DFT results

## Pb3V2O7 (I4/mmm, #139)
HSE06 results
net magnetic moment μ: 0.17 μB per atom

## CdMoF6 (R-3, #148)
LDA+SOC results
net magnetic moment μ: 0.25 μB per atom

## Mn2GeBr6 (P-31c, #163)
HLE16 results
net magnetic moment μ: 1.11 μB per atom

## γ′-tetracobalt nitride, +2.25% equibiaxial strain in (001), other strain components zero
r2SCAN results
net magnetic moment μ: 1.37 μB per atom

## Y3Co7Ru2 (R-3m)
PBEsol results
net magnetic moment μ: 0.41 μB per atom

## Rb2MgMnF6 (P4/mmm)
LDA+U results
remark: not the ground state
net magnetic moment μ: 0.50 μB per atom

## Mn2CuAl5 (Amm2)
AM05 results
net magnetic moment μ: 0.51 μB per atom

## Co2Al3 (I4/mmm, #139), under 1.5 GPa
BLYP results
net magnetic moment μ: 0.20 μB per atom

## URhAl (P-62m)
PBEsol results
net magnetic moment μ: 0.59 μB per atom
experiment: saturation moment per atom 0.35 μB (single crystal, 2 K, SQUID magnetometry)

## bcc iron, +1% (110) biaxial strain
LDA results
net magnetic moment μ: 2.03 μB per atom
experiment: unstrained Fe (bcc, Im-3m): saturation moment per atom 2.2 μB

## C6H18Cr2N12 (R-3, #148), uniaxial strain ε = +1.6% along [1-100]
SOGGA11 results
net magnetic moment μ: 0.16 μB per atom

## Mo6Co7 (R-3m), +1.6% uniaxial strain along [0001]
r2SCAN results
net magnetic moment μ: 0.91 μB per atom

## Mn3Ga (P6_3/mmc, #194)
LDA results
net magnetic moment μ: 0.59 μB per atom
experiment: Mn3Ga (D0_22, I4/mmm): saturation moment per atom 0.1 μB

## C10H24Cu2N4O8 (P-1, #2)
HISS results
remark: not the ground state
net magnetic moment μ: 0.04 μB per atom

## Mg2VO3 (C2/m, #12)
r2SCAN results
net magnetic moment μ: 0.00 μB per atom

## Co2PdCu2 (C2/m, #12), parallel (FM) spin order
AM05 results
net magnetic moment μ: 0.68 μB per atom

## C16Co2F24Se8 (P-1, #2)
HSE06 results
net magnetic moment μ: 0.04 μB per atom

## USbBi (P4/nmm, #129), +3.6% (001) biaxial strain
HSE06 results
net magnetic moment μ: 0.00 μB per atom

## SrVFeP2 (I-4m2, #119)
PBEsol results
net magnetic moment μ: 0.21 μB per atom

## Ce2SeH4 (R-3m, #166)
r2SCAN results
net magnetic moment μ: 0.29 μB per atom

## Ca4FeNi2C5 (C2/m, #12)
PBEsol results
remark: not the ground state
net magnetic moment μ: 0.13 μB per atom

## CoPd2 (C2/m, #12), ferromagnetic (010) planes stacked antiferromagnetically
PBEsol results
net magnetic moment μ: 0.00 μB per atom

## cubic perovskite strontium ferrate(IV), +1% (111) biaxial strain
HSE06 results
net magnetic moment μ: 0.80 μB per atom
experiment: unstrained SrFeO3 (Pm-3m): saturation moment per atom 0.7 μB (in a saturating field, 4 K, pulsed-field magnetization along [111])

## MnCoSe2 (P-4m2, #115)
r²SCAN+SOC results
net magnetic moment μ: 1.44 μB per atom